rev-vdW-DF2 gives a 2D sheet of boron monophosphide (BP) [P6_3/mmc] (2 layers) (remark: doubtful: the k-points may have missed a band edge, or a crossing of bands) a calculated bandgap of 0.4 eV. Experiment gives bulk BP (F-43m) a band gap of 2.1 eV.
mBJ predicts that Cd5SeTe4 [Cm] has a calculated bandgap of 1.5 eV. As measured, Cd5SeTe4 (alloy, F-43m) has a band gap of 1.43 eV (photoluminescence).
PBEsol gives the (001) surface of B19 MoIr [Pmma] (14.4 Å film) a calculated bandgap of 0.0 eV. As measured, bulk MoIr (Pmma) has a band gap of 0 eV (a metal, no gap).
PBE gives the (100) surface of YFe2B2 [I4/mmm] (5.4 Å film) a calculated bandgap of 0.0 eV.
PBE predicts that a 2D sheet of Sn2SSe [P2_1/m] (2 layers) has a calculated bandgap of 0.8 eV.
optB86b-vdW predicts that the ZrCuSiAs(1 0 0) surface [P4/nmm] (7.3 Å film) has a calculated bandgap of 0.0 eV.
PBE gives the (11-20) surface of TaAl [P-6m2] (4.4 Å film) a calculated bandgap of 0.0 eV. Experimentally, bulk TaAl (phase not stated) has a band gap of 0 eV (metallic, no gap).
PBE+D3(BJ) gives a 2D sheet of calcium hydride bromide (CaHBr) [P4/nmm] (3 layers) a calculated bandgap of 4.0 eV.
HSE06 gives the (110) surface of Lu2Si2O7 [C2/m] (15.9 Å film) a calculated bandgap of 5.8 eV. When bulk Lu2Si2O7 (C2/m) is measured, the optical gap is 7.15 eV (10 K, exciton peak in synchrotron VUV luminescence excitation).
r²SCAN predicts that the HfNbW2C3(11-20) surface [R3m] (4.7 Å film) has a calculated bandgap of 0.0 eV.
GW (G0W0 from PBE) gives InAl2GaO6 [R3] a calculated bandgap of 5.2 eV.
HSE06@PBE predicts that Al3GaAs4 [Cm] has a calculated bandgap of 1.8 eV. Experiment gives Ga0.25Al0.75As (alloy, F-43m) a band gap of 2.0 eV (300 K, indirect, Schottky barrier photoresponse).